NaDyNiWO6 (P21): calculated and measured properties

Volume: calculated: r2SCAN+U 11.3 Å³/atom | measured: 11.36 Å³/atom (300 K, diffraction)